Computed values

r2SCAN gives TlYNbO2 (P-1, no. 2) a ΔHf of -2.30 eV per atom.
r2SCAN gives Mg3MoN4 (Fmm2, no. 42) a V/N of 10.5 Å³/atom.
r²SCAN+U predicts that SrCuCrF6 (P-31c) has a theoretical VBM–CBM gap of 1.02 eV.
r2SCAN gives Cr2GaGe (P21/m, no. 11) a mass per unit volume of 6.40 g/cm3, an energy above the lowest-energy combination of other phases of 146 meV atom⁻¹, a cohesive energy of 3.35 eV per atom and a DOS at the Fermi level of 0.49 per eV per atom.
r²SCAN+rVV10 gives Lu2SnO4 (I4/m, no. 87) a V/N of 16.6 Å³/atom.
r2SCAN gives Cr3Ni3C (Fd-3m, no. 227) a ΔHf of 0.06 eV per atom.
r²SCAN+rVV10 predicts that indium monoselenide (I41/a, no. 88) has a mass per unit volume of 4.96 g/cm3, an energy above the lowest-energy combination of other phases of 224 meV atom⁻¹ and a cohesive energy of 3.10 eV per atom. Experimentally, InSe (phase not stated) has a density of 5.55 g/cm³.
r2SCAN gives Ba2NiAlN3 (Pbca, no. 61) a net spin moment of 0.00 μB/atom.
r²SCAN+U predicts that Mn2O3(OH) (Pm, no. 6) has a ΔHf of -1.75 eV per atom.
r2SCAN gives AlRe4O12 (P21/c, no. 14) a ΔHf of -1.87 eV per atom.
r2SCAN gives Co3SnSi (Amm2) (remark: the magnetic order is undecided) a net spin moment of 0.86 μB/atom.
r2SCAN predicts that Ti5FePd14 (P4/m) has a G of 90 GPa and a modulus of elasticity in tension of 232 GPa.
r²SCAN+rVV10 predicts that aluminium phosphate (I-4, no. 82) has a V/N of 18.3 Å³/atom. In the lab, AlPO4 (P3121) shows a volume of 12.89 Å³/atom (diffraction).
r²SCAN+rVV10 gives GdBi3O6 (P-1, no. 2) a highest magnetic moment on any atom of 6.85 μB, a magnetisation μ0M of 0.00 T and an energy change from FM to the most stable non-FM ordering of -2 meV per magnetic atom.
r2SCAN predicts that YGaMoO6 (P21/c, no. 14) has a mass per unit volume of 5.20 g/cm3, an energy above the lowest-energy combination of other phases of 19 meV atom⁻¹ and a cohesive energy of 5.95 eV per atom.
r²SCAN+rVV10 gives K3CaY3Te7 (R3m, no. 160) (remark: the crystal is unstable) a reaction energy for loss of solid Te of 3.14 eV per Te atom.
r2SCAN gives Be4CN4 (P-43m) a G of 227 GPa and a modulus of elasticity in tension of 528 GPa.
r²SCAN+rVV10 predicts that Zn3SnSe5 (P3m1) has a theoretical VBM–CBM gap of 0.00 eV.
r2SCAN predicts that L12 Ni3Pd has a highest magnetic moment on any atom of 0.88 μB, a magnetisation μ0M of 0.67 T, an absolute spin polarisation at the Fermi level of 78 % and an energy change from FM to the most stable non-FM ordering of 89 meV per magnetic atom. When Ni0.75Pd0.25 (alloy, Fm-3m) is measured, the saturation moment per atom is 0.59 μB.
r2SCAN gives a CsCuHfS3(100) slab (Pnma, no. 62) a surface energy per unit area of 0.29 J m-2.
r2SCAN gives RbW4O12 (Im-3m, no. 229) an incompressibility of 247 GPa.
r2SCAN predicts that GeRu2O5 (P21/c) has a V/N of 10.3 Å³/atom.
r2SCAN predicts that sodium orthoniobate (I-42m, no. 121) has a net spin moment of 0.00 μB/atom.
r2SCAN predicts that a TiMnCo4Ge2(122) slab (Amm2, no. 38) has a surface energy per unit area of 1.98 J m-2.